Simulation summary

According to r²SCAN+rVV10, Ti2TaS6 [C2/m] has an average volume per atom of 19.9 A^3/atom.

At the r2SCAN meta-GGA level, BaAu4In [C2/m] shows an average volume per atom of 23.9 A^3/atom.

According to r2SCAN meta-GGA, Cm2Ge2O7 [P1] has an average volume per atom of 13.5 A^3/atom.

At the r2SCAN meta-GGA level, SrLa2Ni4Ga2 [C2/m] shows an average volume per atom of 19.9 A^3/atom.

At the r2SCAN meta-GGA level, NiB4 [Cm] shows an average volume per atom of 7.5 A^3/atom.

According to r2SCAN meta-GGA, Ca3In2Ga2 [C2/m] has an average volume per atom of 27.1 A^3/atom.

According to r²SCAN+rVV10, CsZnCrSe3 [P21/m] has an average volume per atom of 26.6 A^3/atom.

At the r2SCAN meta-GGA level, Sc4HfNi5 [P4/mmm] shows an average volume per atom of 15.7 A^3/atom.

At the r2SCAN meta-GGA level, Sc3Au4Zn [P4/mmm] shows an average volume per atom of 18.4 A^3/atom.

According to r2SCAN meta-GGA, MgRh2Te [P4/mmm] has an average volume per atom of 16.1 A^3/atom.

At the r2SCAN meta-GGA level, SrIr4In6 [I-42m] shows an average volume per atom of 22.1 A^3/atom.

According to r²SCAN+rVV10, Y3In3HfTe8 [R-3m] has an average volume per atom of 34.0 A^3/atom.

At the r²SCAN+U+rVV10 level, Rb3Cr2Cl7 [I4/mmm] shows an average volume per atom of 26.3 A^3/atom.

According to r2SCAN meta-GGA, Ta5Al3B [P63/mcm] has an average volume per atom of 15.6 A^3/atom.

According to r2SCAN meta-GGA, AcRh(BO3)2 [R-3] has an average volume per atom of 11.8 A^3/atom.

According to r2SCAN meta-GGA, Ag4GaAl7 [P-3m1] has an average volume per atom of 16.4 A^3/atom.

At the r2SCAN meta-GGA level, YMg2AgAu4 [R-3m] shows an average volume per atom of 19.4 A^3/atom.

According to r2SCAN meta-GGA, HfTi2Ni [P4/mmm] has an average volume per atom of 16.3 A^3/atom.

At the r²SCAN+rVV10 level, La6SiP4 [Cmcm] shows an average volume per atom of 29.1 A^3/atom.

At the r2SCAN meta-GGA level, Y8CuAg2 [C2/m] shows an average volume per atom of 27.5 A^3/atom.

According to r2SCAN meta-GGA, Hf2Ni2AlSb [I-42d] has an average volume per atom of 17.9 A^3/atom.

According to r²SCAN+rVV10, Ce2PBr2 [P-3m1] has an average volume per atom of 30.4 A^3/atom.

According to r²SCAN+rVV10, HgPuBr6 [C2/m] has an average volume per atom of 32.5 A^3/atom.

According to r2SCAN meta-GGA, Tl2PuO2F4 [C2/m] has an average volume per atom of 17.7 A^3/atom.

At the r2SCAN meta-GGA level, LaNiGa6 [P4/mmm] shows an average volume per atom of 18.0 A^3/atom.

According to r2SCAN meta-GGA, Mo3CrGa2C2 [P3m1] has an average volume per atom of 12.9 A^3/atom.

According to r2SCAN meta-GGA, Ba4SrIr [C2/c] has an average volume per atom of 53.2 A^3/atom.

According to r2SCAN meta-GGA, ScZrPTe [R3m] has an average volume per atom of 21.7 A^3/atom.

At the r2SCAN meta-GGA level, Ca3Y [P-6m2] shows an average volume per atom of 39.9 A^3/atom.

According to r2SCAN meta-GGA, Li2AgPdF6 [P1] has an average volume per atom of 12.2 A^3/atom.

At the r2SCAN meta-GGA level, LaSc2Al3 [P4/mmm] shows an average volume per atom of 21.8 A^3/atom.

According to r2SCAN meta-GGA, Y3ReB7 [Cmcm] has an average volume per atom of 11.9 A^3/atom. In experiments on Y3ReB7 (Cmcm), the volume is 11.98 Å³/atom (diffraction).